Simulation summary

According to PET-OMat-S (machine-learned potential), NiGa2O4 (space group R3m, No. 160) has a volume of 11 Å³/atom.

At the MACE-MPA-0 (machine-learned potential) level, SmY (space group P63/mmc, No. 194) (remark: not the ground state) shows a volume of 33 Å³/atom.

According to rev-vdW-DF2, GeBiSb3Te7 (space group P3m1, No. 156) (-1.2% biaxial strain in the (0001) plane) has a volume of 32 Å³/atom.

According to revTPSS, tetragonal HfO2 has a volume of 11 Å³/atom. As measured, HfO2 (P21/c) has a volume of 11.53 Å³/atom (diffraction).

At the DFT (PBEsol) level, Hf2CN (space group R-3m) (-0.75% uniaxial strain along [0001]) shows a volume of 12 Å³/atom.

According to DFT (PBEsol), Rb2TaNbO6 (space group P4/mmm, No. 123) has a volume of 13 Å³/atom.

According to PET-OMat-S (machine-learned potential), Si4C3Ge (space group Cm, No. 8) has a volume of 13 Å³/atom.

At the r2SCAN meta-GGA level, Cd5BeS3Se3 (space group P3m1) shows a volume of 25 Å³/atom.

According to DFT (PBEsol), WPN3 (space group Amm2) (+1% biaxial strain in the (010) plane) has a volume of 13 Å³/atom.

At the PET-MAD-S 1.6+D3(BJ) (machine-learned potential) level, CdI2-type MgCl2 shows a volume of 22 Å³/atom. In the lab, MgCl2 (P-3m1) shows a volume of 22.68 Å³/atom (diffraction).

At the DFT (PBEsol) level, TaHfCN (space group P3m1, No. 156) shows a volume of 12 Å³/atom.

According to r2SCAN meta-GGA, Ag2BiO3 (space group Pc, No. 7) has a volume of 15 Å³/atom. As measured, it has a volume of 14.99 Å³/atom (diffraction).